DFT (PBEsol) gives the (001) surface plane of Pd1 S1 Se1 (P21/c, #14) (5.8 Å slab) a valence band maximum below the vacuum level of 5.25 eV. PBE+D3(BJ) predicts that Bi_Se (next to 3 Mo) in Mo1 S2 Se2 Ta1 (P3m1, #156) (substitution level 1/8) has an a-axis lattice constant of 3.301 Å, a length of lattice vector c of 12.44 Å, a doped-site bond distance d_avg, averaged over the 3 nearest neighbours of 2.891 Å and a relative change in volume per atom of 1.391 %. DFT (PBE) gives the (11-20) surface plane of Mo1 Sb2 W1 (P-6m2, #187) (7.1 Å slab) an E_surf of 0.78 J/m². PET-OMat-S+D3(BJ) (machine-learned potential) predicts that Bi3 Cs5 Sr2 (I4/mmm, #139) has a K_0 of 14 GPa. WC gives C3 Hf4 N1 (Pm-3m, #221) a formation energy from the elements of -1.40 eV/atom. AM05 gives the (11-20) surface plane of Cd1 Hg1 Se1 Te1 (R3m, #160) (4.5 Å slab) a valence band maximum below the vacuum level of 5.28 eV. DFT (PBE) predicts that the (11-20) surface of GeSi5 (P3m1) (7.8 Å film, hydrogen-capped) has a centre-to-centre vertical distance between the film's highest and lowest atoms other than hydrogen of 5.908 Å and a shortest distance between non-H atoms of 2.354 Å. DFT (PBE) predicts that the (001) surface plane of As1 Ni2 P1 S2 (P21, #4) (11.3 Å slab) has a density of electronic states g(E) within roughly 0.2 eV on either side of the Fermi level of 0.496 states/eV per atom. DFT-LDA gives a sheet of SiC (P-6m2) (1 layer) a conduction band minimum below the vacuum level of 2.81 eV. Measurements on SiC (phase not stated) find an electron affinity of 4 eV. DFT (PBE) gives neutral Ge_Si in C3 Ge1 Si4 (P-43m, #215) (periodic cell with 32 atoms) a density of electronic states g(E) within roughly 0.4 eV on either side of the Fermi level of 0.118 states/eV per atom. DFT (PBEsol) gives Al1 Cu1 (P4/mmm, #123) a volume per atom of 13.1 A^3/atom. When Al1 Cu1 (C2/m) is measured, the volume is 14.03 Å³/atom (diffraction). DFT (PBE) predicts that Ni_Mg in Al2 Ir1 Mg1 (Fm-3m, #225) (substitution level 1/8) has an a-axis lattice constant of 6.187 Å, a doped-site bond distance d_avg, averaged over the 8 nearest neighbours of 2.546 Å and a relative change in volume per atom of -1.243 %. HSE06@PBE predicts that the (001) surface plane of baddeleyite (zirconia) (10.4 Å slab) has a valence band maximum below the vacuum level of 8.25 eV. PET-MAD-S 1.6 (machine-learned potential) gives the (100) surface plane of Al4 Ga1 Sb5 (Imm2, #44) (6.5 Å slab) an E_surf of 0.66 J/m². DFT (PBE) gives Ti_W in Mn2 Sn1 W1 (Fm-3m, #225) (25% Ti doping) a total magnetization of the cell of 1.606 Bohr magnetons and a highest spin magnetic moment among all atomic sites of 0.272 Bohr magnetons. DFT (r2SCAN) gives neutral V_N (next to 2 Hf, 3 Ti and 1 Zr) in Hf1 N4 Ti2 Zr1 (C2/m, #12) (periodic cell with 32 atoms) an average nearest-neighbor outward relaxation at the defect site of 0.064 Å and a maximum displacement of a host atom from its unrelaxed position of 0.107 Å. DFT (PBE) gives a neutral As vacancy in a sheet of GeAsSe (24-atom cell) (remark: doubtful) a workfunction of 4.57 eV. PBE+D3(BJ) predicts that a 2D form of beryllium chloride (P-3m1, #164) (2 monolayers) has a mean nearest-neighbor separation of 2.250 Å and a distance between the outermost atomic planes of 8.285 Å. PET-MAD-S 1.6 (machine-learned potential) predicts that the (11-20) surface of ScAl2P3 (P-6m2) (5.4 Å film) has an E_surf of 1.13 J/m². DFT (PBE) gives the (101) surface plane of manganese disilicide (I4/mcm, #140) (7.2 Å slab) (remark: doubtful) a workfunction of 4.65 eV. PET-OMAD-S+D3(BJ) (machine-learned potential) gives Zn_Al (site 1 of 3) in Al1 As1 In1 P1 (P3m1, #156) (substitution level 1/9) a substitution energy of 1.03 eV. DFT (PBEsol) gives Al2 Si2 Sr1 (P-3m1, #164) a formation energy from the elements of -0.30 eV/atom. MACE-MPA-0 (machine-learned potential) gives Al1 Ba1 O6 Pb1 Ta1 (F-43m, #216) a G_Hill of 87.65 GPa, an E_VRH of 223.0 GPa, a highest Γ-point phonon frequency of the simulation cell of 749.2 cm⁻¹, a ΔH_mix relative to Ba2AlTaO6 (Fm-3m) and Pb2AlTaO6 (Fm-3m) of -6.481 meV atom⁻¹, a polycrystalline Poisson's ratio ν (Hill average) of 0.272 and an isotropic aggregate V_P of 5.770 km/s. DFT (r2SCAN) predicts that a thin film exposing the (110) face of cadmium germanium arsenide (about 8 Å thick, orientation given in the ordered crystal's axes, with bismuth in place of the outermost arsenic) has a valence band maximum below the vacuum level of 4.59 eV.